| formula | space group | method | volume [Å³ per atom] | measured |
|---|---|---|---|---|
| NdTiTe₃ | C2/m | r2SCAN+rVV10 | 29 | - |
| Mg₅B₄ | P-3m1 | r2SCAN meta-GGA | 14 | - |
| LiVN₂ | Pna2₁ | r2SCAN meta-GGA | 11 | - |
| La₃Ru₇ | Pnma | DFT (PBEsol) | 18 | - |
| Ti₄MnC₃ | P6₃/mmc | r2SCAN meta-GGA | 12 | - |
| CaLa₃Mg₅ | P4/nmm | r2SCAN meta-GGA | 30 | - |
| Co2NbTe6 | P63/mcm | r2SCAN+rVV10 | 28 | - |
| Mg₂ScV₃N₆ | C2/m | r2SCAN meta-GGA | 9 | - |
| Ti₃OsIr | I4mm | r2SCAN meta-GGA | 15 | - |
| Ba₂SnO₃ | P2₁/c | r2SCAN meta-GGA | 21 | - |
| Rh2S3 | R-3c | r2SCAN meta-GGA | 16 | Rh2S3 (Pbcn): volume = 15.54 Å³/atom (diffraction) |
| V₂WO₇ | P2₁/c | r2SCAN+U | 11 | - |
| Mn₅Co₂Al | Pmn2₁ | r2SCAN meta-GGA | 13 | - |
| YCr₂Si₂ | I4/mmm | r2SCAN meta-GGA | 17 | - |
| HfSbPS6 | P21 | r2SCAN+rVV10 | 25 | - |
| NiSb₃O₆ | P-1 | r2SCAN+U+rVV10 | 14 | - |
| CrFe₇Be₁₅Si | R3m | r2SCAN meta-GGA | 9 | - |
| SrAlC2 | C2/m | r2SCAN meta-GGA | 16 | - |
| LiBe₂H₃(BH₄)₂ | I-4 | r2SCAN meta-GGA | 9 | - |
| SiAs₂S₅ | P-1 | r2SCAN+rVV10 | 24 | - |
| Sc₃Se₃S | P-1 | r2SCAN+rVV10 | 22 | - |
| Rb₁₀MnGa₃Al₆O₂₀(OH)₄ | P1 | r2SCAN+rVV10 | 15 | - |
| W₄B₆O₁₅ | R3 | r2SCAN+U | 12 | - |
| ZrTi2Si | P42/n | r2SCAN meta-GGA | 18 | - |